Computed values

tetragonal Sr2HgMoO6 in I4/m was studied in hybrid DFT (HSE06), where its theoretical smallest direct gap equals 2.896 eV.

Within DFT (PBEsol), ZrV3C4 in Pmm2 is found to have a near-Fermi-level density of states (DOS, window half-width ≈ 0.2 eV) of 0.554 states/eV per atom, a Hill shear modulus of 57.17 GPa, a Hill Young's modulus E_H of 156.7 GPa, a Hill-averaged Poisson ratio of 0.370, a speed of sound (longitudinal, polycrystalline) of 7.460 km/s and a speed of sound (shear waves, polycrystal) of 3.388 km/s.

Within r2SCAN+D3(BJ), orthorhombic Au3SF2 in Immm (uniaxially strained by +2.4% along [100], zero transverse strain) is found to have a lowest zone-center optical phonon frequency (negative if imaginary) of -102.2 cm^-1.

Within PET-OMAD-S (machine-learned potential), monoclinic AlSbAs2 in Cm is found to have a ΔH_f of -0.09 eV atom⁻¹.

Within DFT (PBEsol), tetragonal Ba3Mn2S6 in I4/mmm (remark: without LO-TO splitting) is found to have a highest-frequency Γ mode without LO–TO splitting of 356 cm^-1.

triclinic Ga4Se3S5 in P1 was studied in DFT-LDA, where its theoretical band gap equals 0.75 eV.

Within PET-OMAD-S (machine-learned potential), In2Ga5Sb7 in R3m is found to have a lowest zone-center optical phonon frequency (negative if imaginary) of 21.87 cm^-1, a direction-averaged lattice contribution to the thermal conductivity at 300 K of 8.929 W m⁻¹ K⁻¹, a basal-plane (⊥ c) lattice thermal conductivity at T = 300 K of 9.753 W m⁻¹ K⁻¹, a κ_L,c(300 K) of 7.281 W m⁻¹ K⁻¹ and a direction-averaged lattice contribution to the thermal conductivity at 300 K with every element isotopically pure of 9.021 W m⁻¹ K⁻¹.

tetragonal Zr3HfO8 in I-42m was studied in PET-MAD-S 1.6 (machine-learned potential), where its direction-averaged lattice contribution to the thermal conductivity at 300 K equals 3.023 W m⁻¹ K⁻¹, its basal-plane (⊥ c) lattice thermal conductivity at T = 300 K equals 3.438 W m⁻¹ K⁻¹, its κ_L,c(300 K) equals 2.192 W m⁻¹ K⁻¹ and its direction-averaged lattice contribution to the thermal conductivity at 300 K with every element isotopically pure equals 3.027 W m⁻¹ K⁻¹.

tetragonal MoRh3Al2 in P4/mmm was studied in HSE12s, where its lowest zone-center optical phonon frequency (negative if imaginary) equals 120.0 cm^-1.

Within DFT (r2SCAN), In4HgSeTe2 in P2/m (at 4 GPa) is found to have a lowest zone-center optical phonon frequency (negative if imaginary) of 32.10 cm^-1.

orthorhombic InAlGa2P4 in Pmm2 was studied in PBEsol+D3(BJ), where its InGa3P4–InAl3P4 mixing energy (Pmm2 endmembers as reference) equals 3.718 meV atom⁻¹.

Within DFT (PBEsol), tetragonal BaScGaTe4 in P-42m (in the unit cell of BaAlGaTe4) is found to have a static dielectric constant of 11.8.

V6Pd2CuAu in Amm2 (-1% uniaxial strain along [001]) was studied in hybrid DFT (HSE06), where its theoretical band gap equals 0.00 eV.

orthorhombic PtAg2 in Cmcm was studied in DFT (r2SCAN), where its near-Fermi-level density of states (DOS, window half-width ≈ 0.2 eV) equals 0.271 states/eV per atom, its unscreened plasma energy averaged over polarisation directions equals 5.419 eV and its mean ρ_0 × λ over crystal directions equals 15.19 10⁻¹⁶ Ω m².

orthorhombic NiGe in Pnma was studied in DFT (r2SCAN), where its unit-cell edge length a equals 5.284 angstrom, its b equals 3.464 angstrom, its c-axis lattice parameter equals 5.811 angstrom, its calculated density equals 8.201 g/cc, its mean nearest-neighbor separation equals 2.324 angstrom and its shortest Ni–X distance (X in the first shell) equals 2.324 angstrom. Experiment gives it a = 5.381, b = 3.428, c = 5.811 Å (on the paper's own axes).

Within PET-OMat-S (machine-learned potential), tetragonal Mg2Ru2P in P4/mbm (remark: without LO-TO splitting) is found to have a highest-frequency Γ mode without LO–TO splitting of 414 cm^-1.

Within DFT (r2SCAN), CrB-type vanadium monoboride is found to have a volume of 9.0 Å^3/atom. In experiments on it, the volume is 9.16 Å³/atom (295 K, diffraction).

Within TASK, trigonal lithium aluminum disulfide in P-3m1 is found to have an effective mass of electrons of 0.46 m_0.

Within AM05, orthorhombic ZrMn2Co2Cu in Imm2 (remark: not the ground state) is found to have a total magnetic moment per atom of 0.56 μ_B/atom.

rhombohedral Pb4SnSe2Te3 in R3m was studied in DFT-LDA (remark: doubtful: the gap is so narrow that the bands may be inverted), where its effective mass of electrons equals 0.11 m_0.

Within DD-r2SCANH, monoclinic La4Te3SeS3 in C2 is found to have a theoretical band gap of 2.81 eV.

TiRuCoGa in F-43m was studied in DFT-LDA, where its volume equals 12.5 Å^3/atom.

Within HSE12, trigonal Ta6CN2 in P312 is found to have a volume of 13.3 Å^3/atom.

Within DFT (r2SCAN), KLiF2 in R-3m is found to have a theoretical band gap of 5.89 eV.

Within hybrid DFT (HSE06), MgB2GeN4 in I-42m (+2.4% uniaxial strain along [100]) is found to have a theoretical smallest direct gap of 4.343 eV.

Within DFT (PBEsol), V3SnN in Pm-3m (remark: without LO-TO splitting) is found to have a highest-frequency Γ mode without LO–TO splitting of 635 cm^-1.

Zn5NiO6 in C2/m was studied in OFR2, where its highest spin magnetic moment among all atomic sites equals 1.563 Bohr magnetons.

tetragonal Li3AgCl4 in I-42m was studied in hybrid DFT (HSE06), where its theoretical band gap equals 5.08 eV.

Within MS-PBEl, tetragonal NbMoAg2Al4 in P-4m2 is found to have a volume of 16.0 Å^3/atom.

Within hybrid DFT (HSE06), rhombohedral Na3LuBr6 in R3 (in the unit cell of Na3LuCl6) is found to have a mean nearest-neighbor separation of 2.716 angstrom and a mean bond length between the Br site and its 4 nearest neighbours of 2.786 angstrom.

orthorhombic Ba5SSe4 in Immm was studied in DFT (PBEsol), where its directionally averaged hole effective mass (harmonic mean) equals 0.479 m_0, its Hill shear modulus equals 23.36 GPa, its Hill Young's modulus E_H equals 58.98 GPa, its Hill-averaged Poisson ratio equals 0.262 and its speed of sound (longitudinal, polycrystalline) equals 3.811 km/s.

Ca2RhLiN in P4/mmm was studied in PBEsol+DMFT, where its maximum long-time d-shell magnetic moment in the paramagnetic phase equals 0.044 Bohr magnetons, its instantaneous d-shell moment (maximum over sites) equals 1.143 Bohr magnetons and its mass enhancement factor equals 1.043.